Relaxed structures from a DFT study of interstitial W in GeSe (Pnma)

They can include metastable forms and reference structures, such as a clean host or a free molecule. Learned potentials proposed many of the starting structures, and made any amorphous part.

A periodic cell (Ge24Se24W, charge -2), relaxed in DD-RSH-CAM:
49
Lattice="0 -3.7969 -9.0978 0 -11.3908 0 -10.9665 0 -4.5489" pbc="T T T"
Ge -10.074 -14.034 -12.929
Ge -9.783 -6.671 -12.912
Se -9.34 -8.495 -11.305
Se -9.456 -4.65 -11.318
Se -9.622 -12.253 -11.044
Ge -6.429 -12.325 -10.873
Ge -6.89 -8.381 -10.854
Ge -6.937 -4.725 -10.928
Se -6.977 -10.439 -9.266
Se -6.994 -2.801 -9.21
Se -7.111 -6.512 -9.091
Se -3.684 -8.559 -8.989
Se -3.696 -4.736 -9.035
Se -3.597 -12.355 -8.862
Ge -9.454 -10.564 -8.905
Ge -9.509 -2.725 -8.897
Ge -9.625 -6.592 -8.716
Ge -4.121 -6.64 -7.369
Ge -4.07 -10.417 -7.263
Ge -4.078 -2.936 -7.259
Se -9.285 -12.307 -7.044
Se -9.449 -4.689 -7.018
Se -9.138 -8.354 -6.935
Se -1.64 -10.406 -6.665
Se -1.638 -6.635 -6.657
Se -1.634 -2.922 -6.657
Ge -6.886 -12.478 -6.366
Ge -7.046 -4.812 -6.354
Ge -6.646 -8.107 -6.066
Ge -1.315 -12.364 -5.026
Ge -1.307 -8.517 -4.98
Ge -1.347 -4.79 -4.899
Ge -9.844 -7.255 -4.732
Se -7.359 -2.872 -4.66
Se -3.754 -12.424 -4.522
Se -3.87 -8.54 -4.55
Se -3.868 -4.767 -4.53
Se -6.784 -10.813 -4.367
Se -7.089 -6.397 -4.249
W -7.877 -8.811 -3.794
Ge -4.407 -10.423 -2.93
Ge -4.256 -6.686 -2.854
Ge -4.156 -2.885 -2.818
Se -1.725 -6.655 -2.264
Se -1.726 -10.414 -2.23
Se -1.674 -2.86 -2.223
Ge -1.255 -8.568 -0.653
Ge -1.18 -4.771 -0.575
Ge -1.237 -0.896 -0.566
